First-principles data

According to r2SCAN, ScMoO₄ (space group P1̄, triclinic) has a net magnetic moment of 0.00 μB/atom.
According to r2SCAN+U, Ba2CoGe2O7 (space group P-421m) has a largest atomic moment of 2.52 μB, a magnetisation of 0.00 T and a lead of parallel spins over the best other order of -3 meV per magnetic atom. Experiment gives it an ordered moment of 2.7 μB (melilite type, orthorhombic Cmm2 description, single crystal, for Co, 4 K, spherical neutron polarimetry) and a saturation moment per atom of 0.275 μB (in a saturating field, in the basal plane, 4 K, magnetization).
At the r2SCAN level, the (310) surface of Ti4Fe (space group I4/m) shows a surface energy of 1.98 J/m2.
According to r2SCAN, Sn2O(PO4)2 (space group C2/m) has a volume of 12.4 Å³/atom.
At the r2SCANh level, delafossite silver indium oxide (space group R3̄m, rhombohedral) shows a computed least direct gap of 2.36 eV, a computed band gap with spin-orbit coupling of 1.49 eV, a density of 7.22 g/cm³ and an energy above competing phases of -32 meV/atom. In the lab, AgInO2 (R-3m) shows a smallest direct gap of 3.0 eV (3-layer polytype, powder, diffuse reflectance) and an optical gap of 1.9 eV (optical onset).
According to r2SCAN+rVV10, ScNi₄In (space group F4̄3m, cubic) has a formation energy of -0.41 eV/atom.
According to PBEsol, the (112̄3) surface plane of ScHf₂NbCo₈ (space group R3m, rhombohedral) (spin-unpolarized) has a surface energy of 2.79 J/m2.
At the PBEsol level, β-gallium monoselenide (carriers: electrons, per-atom: 0.1) shows a superconducting temperature with 0.1 electrons per atom of 8.8 K, a superconducting temperature by anisotropic theory with 0.1 electrons per atom of 8.9 K, an electron-phonon coupling λ with 0.1 electrons per atom of 1.27 and a logarithmic mean energy of the phonons that couple with 0.1 electrons per atom of 7.6 meV.
At the r2SCAN level, erbium orthotantalate (space group C2/c, monoclinic) shows a bulk modulus of 173 GPa.
According to HSE06, AgClF (space group C2/c, monoclinic) has a formation energy of -0.76 eV/atom.
At the r2SCAN level, RbLiTiF₆ (space group P2₁/c, monoclinic) shows a computed band gap of 5.42 eV.
According to Boltzmann equation in the hybrid HSE06, AgMgInSe₃ (space group C222, orthorhombic) (temperature: 300) has a mean lattice thermal conductivity at 300 K by the Boltzmann equation in HSE06 of 1.58 W/(m K), a lattice thermal conductivity in HSE06 at 300 K in the worst direction of 1.32 W/(m K), a ratio of the lattice thermal conductivity in HSE06 at 300 K in the best direction to that in the worst of 1.3, a mean width of the phonons, as a share of their frequency, in HSE06 at 300 K of 3.1 % and a share of the lattice thermal conductivity that is tunnelling between modes at 300 K by the Boltzmann equation in HSE06 of 7.55 %.
According to r2SCAN, hafnium digermanide (space group P6₂22, hexagonal) has a density of 10.19 g/cm³, an energy above competing phases of 64 meV/atom, a cohesive energy of 5.12 eV/atom and a states at Fermi level of 0.33 per eV per atom.
According to an optimally tuned hybrid (PBE-based), La₃BiO₇ (space group Cmcm, orthorhombic) has a tuned share of exact exchange at short range of 23.7 % and a spread of the Wannier function that it's tuned on of 1.54 Å².
At the r2SCAN level, CdInAsS (space group Pmn2₁, orthorhombic) shows a computed band gap of 0.52 eV.
According to Boltzmann equation in r2SCAN, lanthanum(III) tungstate (space group C2/c, monoclinic) has a share of the lattice thermal conductivity that is tunnelling between modes at 300 K by the Boltzmann equation in r2SCAN of 21.41 % and a mean width of the phonons, as a share of their frequency, at 300 K by the Boltzmann equation in r2SCAN of 2.90 %.
According to r2SCAN, the (211) surface plane of Ba₂TiSnO₆ (space group Fm3̄m, cubic) has a surface energy of 1.19 J/m2.
At the r2SCAN level, Er₂V₂O₇ (space group Fd3̄m, cubic) shows a formation energy of -3.29 eV/atom.
According to HSE06, MgInAlS₄ (space group P4₁22, tetragonal) has a computed band gap of 2.75 eV.
At the r2SCAN's bands fitted to HSE06's (with spin-orbit coupling) level, In₇AlAs₈ (space group F4̄3m, cubic) shows a band gap of the bands used, in HSE06 with spin-orbit coupling of 0.63 eV.
At the r2SCAN+rVV10 level, RbPt₂Te₃ (space group R3̄m, rhombohedral) shows a bulk modulus of 29 GPa.
At the strained cells' levels (r2SCAN, without spin-orbit coupling) level, Na₂GeP₂ (space group Ibam, orthorhombic) shows a holes' deformation potential of 1.4 eV.
At the r2SCAN+U level, Ba2CuGe2O7 (space group P-421m) shows a formation energy of -2.27 eV/atom.
At the r2SCAN level, Fe₂Ni₃ (space group I4/mmm, tetragonal) shows a width of the hyperbolic range of photon energy of 0.00 eV, a chroma C* of 5, a lightness L* of 84, a redness a* of -4, a yellowness b* of 3 and a least plasma energy over polarisations of 6.03 eV.